DFT results

theta-aluminium oxide, +2% (001) biaxial strain by DFT-PBE → average volume per atom 9.9 A^3/atom; vs lab value: unstrained Al2O3 (C2/m): volume = 9.37 Å³/atom (diffraction)
tetragonal ScYN$_2$ [P4/mmm] by MACE-MPA-0 (machine-learned potential) → Hill-averaged shear modulus G$_H$ 142.6 GPa, Young's modulus (Voigt–Reuss–Hill average) 339.8 GPa, elastic constant C$_{11}$ 374.9 GPa, elastic constant C$_{12}$ 79.06 GPa, elastic constant C$_{13}$ 94.11 GPa, elastic constant C$_{33}$ 368.5 GPa
tetragonal Sn$_2$CO$_2$ [I$\bar{4}$m2] by DFT-PBE → calculated energy gap 0.00 eV
monoclinic Ga$_2$Al$_2$SnO$_8$ [C2/m], +1% uniaxial strain parallel to [001] by DFT-PBE → average volume per atom 11.4 A^3/atom
CuCrSnS4 [Imma], +4.5% shear strain between [100] and [001] by PBEsol+U → total magnetic moment per atom 0.00 μ_B/atom
rhombohedral lithium aluminum diselenide [R$\bar{3}$m] by HSE06@PBE → calculated energy gap 2.34 eV; vs lab value: LiAlSe2 (Pna21): band gap = 3.6 eV (powder, optical band gap)
rhombohedral In$_2$Ga$_2$P$_3$F$_3$ [R3] by DFT (LDA) → average volume per atom 19.7 A^3/atom
hexagonal Pd$_2$CuPb [P$\bar{6}$m2], under an applied pressure of 4 GPa by DFT (LDA) → DOS near E$_F$ (about ±0.2 eV) 0.519 states/eV per atom
Si2N2O [Cmc21], -1% uniaxial strain along [100] by PET-OMat-S (machine-learned potential) → average volume per atom 12.1 A^3/atom; vs lab value: unstrained Si2N2O (Cmc21): volume = 11.70 Å³/atom (diffraction)
CdHgZnS3 [P3m1] by DFT-PBEsol → θ$_D$ from elastic constants 220.8 K
HfTi3Si4 [Pm], +1% biaxial strain in the (001) plane by DFT (LDA) → DOS near E$_F$ (about ±0.2 eV) 0.308 states/eV per atom
B1 rubidium iodide, under an applied pressure of 4.5 GPa by DFT-PBEsol → electron effective mass m* 0.47 m0; vs lab value: RbI (Fm-3m) at ambient pressure: electron mass = 0.72 m_e (polaron mass, low temperature, cyclotron resonance)
orthorhombic Sc$_3$Ga$_2$N$_5$ [Immm], constrained to the Sc$_3$In$_2$N$_5$ lattice by DFT-PBEsol → calculated min. direct gap 0.999 eV
tetragonal PbZnSTe [P4/mmm], under an applied pressure of 1.5 GPa by DFT-r2SCAN → DOS near E$_F$ (about ±0.2 eV) 0.279 states/eV per atom, average v$_F$ 5.906 10⁵ m/s
D03 Mn$_3$Ga, ferromagnetic configuration by DFT-PBEsol → total magnetic moment per atom 0.74 μ_B/atom; vs lab value: Mn3Ga (cubic D0_3, Fm-3m): saturation moment per atom = 0.133 μB (film, 300 K, on V-buffered MgO, possible atomic disorder)
Sn2Si3 [R3m], on the lattice of Ge2Si3 by DFT-PBE → DOS near E$_F$ (about ±0.2 eV) 0.084 states/eV per atom
tetragonal HfZr$_3$O$_8$ [P$\bar{4}$m2] by vdW-DF (remark: without LO-TO splitting) → top zone-centre optical mode 631 cm⁻¹
IrNi5Cu2Al8 [Cmmm], +2% biaxial strain in the (001) plane by DFT-PBEsol → lattice constant a 5.944 Å, unit-cell edge length b 8.377 Å, cell parameter along the c axis 8.081 Å, crystallographic density D$_x$ 6.839 g cm⁻³, mean nearest-neighbour (NN) spacing 2.494 Å, min. Cu–1NN distance 2.508 Å
hexagonal HfMoN$_2$ [P$\bar{6}$] by PET-OMat-S (machine-learned potential) → Hill-averaged shear modulus G$_H$ 134.3 GPa, Young's modulus (Voigt–Reuss–Hill average) 346.3 GPa, elastic constant C$_{11}$ 430.4 GPa, elastic constant C$_{12}$ 221.5 GPa, elastic constant C$_{13}$ 154.7 GPa, elastic constant C$_{33}$ 543.2 GPa
rhombohedral Sn$_2$GeSi$_4$ [R3m], -0.5% (0001) biaxial strain by DFT-PBE → average volume per atom 24.7 A^3/atom
monoclinic aluminium telluride [Cc] by vdW-DF-cx (remark: doubtful) → hole eff. mass (directional harmonic avg.) 0.711 m0
tetragonal Sr$_2$TiNbO$_6$ [P4/mmm] by SevenNet-l3i5 (machine-learned potential) → average volume per atom 13.0 A^3/atom
GeSiO4 [P321] by HSE06@PBE → calculated energy gap 5.86 eV
B1 titanium monocarbide, under an applied pressure of 8 GPa by DFT-PBEsol → DOS near E$_F$ (about ±0.2 eV) 0.148 states/eV per atom
trigonal In$_2$BAs$_3$ [P3m1] by DFT-PBEsol → average volume per atom 23.1 A^3/atom
hexagonal CaZnPF [P$\bar{6}$m2], under an applied pressure of 6 GPa by PET-MAD-S 1.6 (machine-learned potential) → average volume per atom 21.2 A^3/atom
tetragonal Pb$_2$ZnCl$_6$ [I4/mmm] by rVV10 → average volume per atom 24.4 A^3/atom
monoclinic titanium orthosilicate [P2] by rigid-ion Morse (force field) → lowest Γ-point phonon frequency excluding acoustic modes (imaginary reported as negative) 31.95 cm⁻¹
monoclinic Mg$_3$Zn$_2$Cd$_3$Se$_8$ [Pm] by DFT (LDA) → electron effective mass m* 0.11 m0
PtAl4 [Ccce], on the lattice of CoAl4 by DFT-PBEsol → DOS near E$_F$ (about ±0.2 eV) 0.409 states/eV per atom
Mn2SSe [P-6m2], +2% uniaxial strain along [1-100] by HSE03 → total magnetic moment per atom 0.00 μ_B/atom
TiSnS4, sheet by DFT-PBE → DOS near E$_F$ (about ±0.2 eV) 0.149 states/eV per atom